## hexagonal W2NbCN2 [P-6m2, No. 187], uniaxial strain ε = -1.2% along [0001]
LDA results
volume: 10.1 Å³ per atom

## tetragonal Ta2CuLaO7 [I-4m2, No. 119]
SevenNet-l3i5 (machine-learned potential) results
shear modulus (Hill average): 54.13 GPa
Young's modulus (Hill average): 140.2 GPa
elastic constant C11: 291.8 GPa
elastic constant C12: 43.33 GPa
elastic constant C13: 77.88 GPa
elastic constant C33: 117.8 GPa

## tetragonal Al2CuIr [P4/mmm, No. 123]
PET-OMat-S (machine-learned potential) results
shear modulus (Hill average): 63.68 GPa
Young's modulus (Hill average): 168.6 GPa
elastic constant C11: 236.6 GPa
elastic constant C12: 109.7 GPa
elastic constant C13: 143.3 GPa
elastic constant C33: 173.9 GPa

## NiAs-type MgS
HSE06 results
calculated band gap: 4.46 eV

## hexagonal NiIr5 [P-6m2, No. 187]
TPSS results
volume: 13.8 Å³ per atom

## monoclinic W2ZnCdO8 [P2, No. 3], (100) plane strained biaxially by +3%
PBEsol results
longest distance from O to its first shell of neighbours: 2.421 Å
strain normal to the (100) plane: -2.993 %

## monoclinic W2InAgO8 [P2/c, No. 13]
LAK results
calculated band gap: 2.34 eV
measured: W2InAgO8 (P2/c): band gap 3.12 eV (nanostructure, UV-vis diffuse reflectance)

## trigonal SnMoTe4 [P3m1, No. 156]
r2SCAN+rVV10 results
density of states within about 0.2 eV of the Fermi level: 0.543 states/eV per atom

## monoclinic AlGa2BN4 [Cm, No. 8], P = 3 GPa
rVV10 results
lattice constant a: 13.47 Å
lattice constant b: 2.949 Å
lattice constant c: 5.253 Å
density: 4.031 g/cm³
mean distance to the nearest neighbour: 1.686 Å
shortest distance from N to its first shell of neighbours: 1.430 Å

## tetragonal HfGeSi2O8 [I-4m2, No. 119]
HSE06@PBE results
calculated band gap: 2.90 eV

## eskolaite (Cr2O3)
LDA results
lattice constant a: 4.711 Å
lattice constant c: 13.84 Å
density: 5.695 g/cm³
mean distance to the nearest neighbour: 1.908 Å
shortest distance from Cr to its first shell of neighbours: 1.908 Å
longest distance from Cr to its first shell of neighbours: 1.975 Å
measured: a = 4.96, c = 13.584 Å, density 5.22 g/cm³ (296 K, bulk)

## SnGeTe4, 2D form
PBEsol results
mean distance to the nearest neighbour: 2.823 Å
height between the outermost atoms: 3.556 Å
lattice constant a: 3.888 Å
lattice constant b: 6.818 Å
mean distance from the Te site to its 3 nearest neighbours: 2.857 Å